At the r2SCAN level, a suspended (110)-oriented film, 2.32 nm in thickness, of RuAl (ruthenium monoaluminide) (Pm-3m) (11 monolayers) (remark: magnetic here, unlike the bulk, perhaps spuriously; functionals differ widely on its moments) shows a density of states at the Fermi level of 0.776 states/(eV atom).
According to rev-vdW-DF2//r2SCAN+rVV10, PCl3 adsorbed on Si(110) surface with each topmost Si atom capped by one hydrogen atom (1.25 nm² surface unit cell) (remark: not checked against measurements) has an adsorption energy for molecular (undissociated) adsorption, negative if favorable of -0.30 eV.
At the r2SCAN+rVV10 level, a 4-atom Co cluster on TiN(111) capped by 1 ML F occupying the N sites of the following layer (no reaction with the surface) (remark: this method missed its lab check; rests on an intact structure that is metastable against reacting with the surface; an idealized termination) shows an energy of the heaped or upright form less the flat-lying form of -0.16 eV.
According to r2SCAN, a Zn atom (with a share of the trapped electrons; neighbours O at 1.91, 2.01 and 2.04 Å; nearest metal Ga at 2.50 Å; 3.28 Å from the defect) at interstitial H (charge -1; as a hydroxyl; nearest metals Zn at 2.5 Å, Zn at 2.5 Å, Zn at 2.5 Å, Zn at 2.6 Å and Zn at 3.1 Å) in amorphous 1:1:4 indium-gallium-zinc oxide (remark: such values missed their lab check; a learned potential made the glass; metals trap two of the electrons, and in HSE06 such forms are almost never as stable as charge +1; the sign means little, as η is near 1) has a ⁶⁷Zn NQCC (C_Q) of -11.3 MHz and an EFG asymmetry parameter η of 0.89.
At the PBEsol on r2SCAN+rVV10 geometries level, rutile TiO2 with 2 Y for Ti and 1 O vacancy in 8 formula units (lowest arrangement found, (110) film clamped to the lattice of IrO2, space group Cm, the ideal rutile cell's axes a ≤ b) (remark: not checked against measurements; the rutile cell is partly reconstructed; for one orientation of the dopants) shows a ⟨Z*aa⟩ of O of -2.45 e, a bb component of the Born effective charge tensor averaged over O sites of -2.66 e and a mean Born effective charge Z*cc of O of -2.93 e.
At the ωB97X-D3(BJ) level, gaseous SiF4(NMe3) (name: tetrafluoro(trimethylamine)silicon) shows a largest F–Si–N bond angle of 180 degrees.
At the HISS level, Fe on C's site in C (Fd-3m) (net spin 0 μB at charge 0 and 1 μB at charge -1) (remark: such values missed their lab check) shows a vertical emission energy for recombination of a conduction band electron with the defect in charge state 0 of 1.53 eV, an optical ionization energy (vertical) for electron detrapping from charge -1 of 2.12 eV, a vertical luminescence energy for valence-band hole capture, initial defect charge -1 of 3.90 eV and a vertical optical ionization energy, hole to the valence band, initial charge state 0 of 4.49 eV.
At the RPBE//rev-vdW-DF2 level, NbF5 (niobium(V) fluoride) (C2/m) (remark: not checked against measurements; has imaginary modes) shows an enthalpy of formation of -3.02 eV per atom. As measured, it has a formation enthalpy of -1814 kJ/mol (at 298 K, by fluorine combustion calorimetry).
At the r2SCAN+rVV10//rev-vdW-DF2 level, Ir(acac)3 adsorbed on Ir(111) precovered with 3.7 NH per nm² (1.61 nm² cell, acac: acetylacetonate) (remark: the same calculation in rev-vdW-DF2 missed its lab check on clean surfaces; the search may have missed a lower arrangement of the layer; it binds differently on the clean surface) shows a change in adsorption energy relative to the clean surface (positive = weaker binding) of 1.59 eV.
At the r2SCAN with spin–orbit coupling level, TaNi2TeSe (Pnma) (r2SCAN-optimized geometry with lattice parameters b < a < c) (remark: without dispersion, so weakly bound layers or chains may lie too far apart) shows a ρ₀λ product along a (constant mean free path approximation) of 12.9 ×10⁻¹⁶ Ω m², a resistivity–mean free path product for transport along b, constant-λ approximation of 17.0 ×10⁻¹⁶ Ω m², a c-axis ρ₀λ figure of merit in the constant-mean-free-path approximation of 937 ×10⁻¹⁶ Ω m² and a resistivity times electron mean free path (same λ for all states, from the directional mean of the conductivity) of 21.8 ×10⁻¹⁶ Ω m².
At the ωB97M-V//PBE0-D3(BJ) level, the gas-phase reaction PhMe → cyclo[C(CH2)CHCHCHCHCH] + H shows a 298 K enthalpy of reaction of 376.7 kJ mol⁻¹.
At the r2SCAN level, the point defect V(O) in monoclinic gallia (charge state 0, at the O site coordinated by 3 Ga at 1.84–1.94 Å) (remark: such values missed their lab check, which had only other elements) shows an initial-state EB(defective) − EB(pristine) for Ga 2p, averaged over 2 atoms 1.6 Å from the defect center of 0.07 eV, a Ga 2p EB(defective) − EB(pristine) in the initial-state picture for an atom 2.1 Å from the defect centre of 0.53 eV and a Ga 2p EB(defective) − EB(pristine) in the initial-state picture for an atom 3.4 Å from the defect centre of 0.07 eV.
According to PBE0-D3(BJ)//ωB97X-D3(BJ), the gas-phase dissociative ionization e⁻ + MgCp(SMe) → MgCp⁺ + SMe + 2 e⁻ (remark: not checked against measurements) has a reaction threshold energy from thermochemistry at 0 K of 9.76 eV.
At the rev-vdW-DF2 level, CHOH adsorbed on CO-precovered Ru(0001) with 5.9 CO per nm² (1.02 nm² surface supercell) (remark: an adsorbed state may be short-lived) shows a nearest-neighbour C_ads–Ru_surf distance of 2.04 Å, a nearest-neighbour O_ads–Ru_surf distance of 2.23 Å, a C–H bond length in the adsorbate of 1.10 Å, a C–O bond length in the adsorbate of 1.44 Å and an O–H bond length in the adsorbate of 0.99 Å.
According to transition-state theory on r2SCAN+rVV10, the reaction O-H* + MoO2Cl2 → O-MoO2Cl* + HCl at a full inhibitor layer of benzotriazole (bound by benzotriazole + OH* → C6H4N3* + H2O; 2.1 per nm²), less one molecule per cell, on amorphous SiO2 surface with an OH density of 4.1 nm⁻² (10 Pa gas pressure, 1.45 nm² cell) (remark: not checked against measurements; one patch of a glass that a learned potential made; the reference layer relaxed to a lower form; the slab has a lower form; with estimated vibrations) has a lg(r_net / s⁻¹) per site, competing pathways excluded, T = 250 °C of -2.3, a lg(r_net / s⁻¹) per site, competing pathways excluded, T = 400 °C of -1.9 and a lg(r_net / s⁻¹) per site, competing pathways excluded, T = 550 °C of -1.6.
At the r2SCAN level, the point defect C(i) in AlN (aluminium nitride) (charge -2, Cs symmetry, local vibrational mode: the highest of 2) shows a harmonic vibrational frequency of 1160 cm⁻¹, a harmonic frequency with ¹³C substituted for ¹²C at the defect C atom of 1134 cm⁻¹ and a harmonic vibrational frequency with one ¹⁴N atom 1.53 Å from the defect's C replaced by ¹⁵N of 1148 cm⁻¹.
According to PBE0-D3(BJ)//ωB97X-D3(BJ), the gas-phase dissociative electron attachment e⁻ + Sb(OH)2 → Sb(OH) + OH⁻ (remark: not checked against measurements) has a reaction threshold energy from thermochemistry at 0 K of 1.73 eV.
According to r2SCAN+rVV10, polar orthorhombic (Pca21) ZrO2 ((111) film, -1% biaxial strain, homogeneous switching with exchange of the polar and spacer layers) has an average displacement of the anions with respect to the cations of 0.593 Å and an effective anion charge averaged over the switching path of -1.97 e.
At the PBEsol level, polar orthorhombic (Pca21) HfO2 with Sc on 6.25% of the cation sites and compensating vacancies on 1.56% of the O sites ((111) film at +2% biaxial strain, one quasi-random Hf30Sc2O63 cell, single domain, axis 1 the long one and 3 along the polarization as counted from fluorite) (remark: not checked against measurements) shows a piezoelectric strain coefficient d33,f of a clamped thin film, normal to the film plane of 0.30 pm/V.
At the transition-state theory on optB88-vdW//r2SCAN+rVV10 level, the reaction Mo(CO)6 → Mo(CO)5* + CO at a full inhibitor layer of benzenethiol (bound by PhSH + NH2* → C6H5S* + NH3; 3.4 per nm²), less one molecule per cell, on amorphous Si3N4 with 4.3×10¹⁴ cm⁻² NH2 and 4.3×10¹⁴ cm⁻² NH (10 Pa gas pressure, 1.16 nm² cell) (remark: not checked against measurements; an unconfirmed saddle; its edge-sharing tetrahedra may be unusually reactive; one patch of a glass that a learned potential made; the slab has a lower form; with estimated vibrations) shows a lg(r_net / s⁻¹) per site, competing pathways excluded, T = 150 °C of -9.7, a lg(r_net / s⁻¹) per site, competing pathways excluded, T = 250 °C of -8.0 and a lg(r_net / s⁻¹) per site, competing pathways excluded, T = 350 °C of -6.8.
At the PBEsol on rescaled r2SCAN geometries level, the Ti-P pair (Ti on Al's site and P on Al's site) in Al (Fm-3m) (108-site supercell, 4.66 Å apart, on lattice sites 4.88 Å apart, sharing 2 host neighbours) (remark: the same calculation in r2SCAN missed its lab check on indium's pairs in Cu and Ag; takes r2SCAN's k-mesh correction, which is too large for this functional) shows an Eb (positive if bound) of 0.038 eV.
According to r2SCAN, a Ga atom (bonded to 4 O; 3.02 Å from the defect) at an O vacancy (charge +2; the missing O was bonded to 1 In, 2 Ga and 1 Zn; nearest metals Ga at 1.9 Å, Ga at 2.2 Å, Zn at 2.3 Å, In at 2.7 Å and Ga at 3.0 Å) in amorphous 2:3:1 indium-gallium-zinc oxide (remark: such values missed their lab check; a learned potential made the glass; the sign means little, as η is near 1) has a ⁷¹Ga quadrupole coupling constant (C_Q) of 15.1 MHz and an EFG asymmetry parameter η of 0.94.
According to HSE06, the H(i)-V(As) associate in AlAs (aluminium arsenide) (most stable geometry for each charge state) (remark: not checked against measurements) has a ΔE^f (q = 0, hydrostatic, ΔV/V0 = -1.5%) of -132 meV, a ΔE^f (q = 0, hydrostatic, ΔV/V0 = +1.5%) of 118 meV, a change in defect formation energy at -2% biaxial strain in the (001) plane, most favorable orientation, charge state 0 of -544 meV, a change in defect formation energy at +2% biaxial strain in the (001) plane, most favorable orientation, charge state 0 of 0 meV, a strain-induced shift in formation energy for the lowest-energy defect orientation, uniaxial stress along [110], -1% strain, q = 0 of -136 meV and a strain-induced shift in formation energy for the lowest-energy defect orientation, uniaxial stress along [110], +1% strain, q = 0 of -1 meV.
At the ωB97M-V//ωB97X-D3(BJ) level, the gas-phase dissociative electron attachment e⁻ + Sn(allyl)Me3 → Sn(allyl)Me2 + CH3⁻ (remark: not checked against measurements) shows a reaction threshold energy from thermochemistry at 0 K of 2.90 eV.
At the PBEsol level, the A step (close-packed, with a square microfacet) on the (111) surface of Cu (Fm-3m) (unreconstructed, one layer high) (remark: not checked against measurements; not resolved from the numerical error) shows a step interaction parameter A (E_int/L = A/w² for step length L and terrace width w) of 32 meV Å.
According to CCSD(T)//PBE0-D3(BJ), the gas-phase reaction GaH2(OEt) → GaH2(OH) + C2H4 (remark: not checked against measurements) has a molar enthalpy of reaction, Δ_rH_m, at 298 K of 48.9 kJ mol⁻¹.
At the optB88-vdW//rev-vdW-DF2 level, surface decomposition of CH3C* to CH2C* + H* on the Al termination of Al3Ti(110) (remark: not checked against measurements) shows a reaction energy with each species adsorbed separately of 0.28 eV.
According to r2SCAN, a Ga atom (with a share of the trapped electrons; neighbours O at 1.88, 1.99, 2.09 and 2.11 Å; nearest metal Zn at 2.41 Å; 4.67 Å from the defect) at interstitial H (charge -1; as a hydroxyl; nearest metals Zn at 2.5 Å, Zn at 2.6 Å, In at 2.6 Å, In at 2.8 Å and Ga at 2.9 Å) in amorphous InGaZnO4 (a-InGaZnO4) (remark: a learned potential made the glass; metals trap two of the electrons, and in HSE06 such forms are almost never as stable as charge +1; includes a lasting rearrangement of the glass) has a Δns in the atomic sphere relative to the same atom without the defect of 0.12.
At the HSE06 level, an In atom (bonded to 2 O at 2.15 to 2.18 Å and 1 Al at 2.68 Å; 1.3 Å from the defect's centre; 1.1 Å into the amorphous Al2O3 from the interface) at an O vacancy (charge 0; 2.0 Å into the amorphous Al2O3 from the interface) in a stack of bilayer of a-Al2O3 on top of a-InGaZnO4 (remark: one small model of the interface; includes a wider rearrangement of the stack) shows an IAO-derived net atomic charge q(In) in the ground state of 0.78 e.
At the r2SCAN+rVV10 level, the reaction C6H11* + H2 → C6H12 + H* at a full inhibitor layer of 3-hexyne (bound by hexyne + H* → C6H11*; 2.5 per nm²) on amorphous HfO2 with 6.7 OH per nm² (1.19 nm² cell) (remark: this method missed its lab check on layers' densities and losses; one patch of a glass that a learned potential made) shows a ΔEr for non-interacting reactants going to non-interacting products of -0.26 eV.
According to B3LYP-D4/C-PCM with no outer waters, the aqueous species La(OH)4(H2O)⁻ (distorted trigonal bipyramidal, singlet) has an O–H distance for the bond involving the most positive hydrogen atom of 0.970 Å, a zero-point energy (ZPE) of 169.6 kJ mol⁻¹ and a CN_La of 5.
At the r2SCAN + harmonic transition-state theory level, a C DB with three Si nearest neighbours near the interface of SiO2/4H-SiC, polar faces (0.8 Å into the 4H-SiC from interface 2, the C face, (000-1), of 4H-SiC against SiO2, total charge 0, reaction: C-H + HF → C-F + H2) (remark: one path at one site in one model; only H's modes are counted, with one too many at the saddle; no tunnelling; not checked against measurements) shows a deuterium kinetic isotope effect (kH/kD) on the forward rate constant at 125 °C of 3.6, a deuterium kinetic isotope effect (kH/kD) on the forward rate constant at 400 °C of 1.8, a deuterium kinetic isotope effect (kH/kD) for the backward reaction at 125 °C of 1.1 and a deuterium kinetic isotope effect (kH/kD) for the backward reaction at 400 °C of 1.1.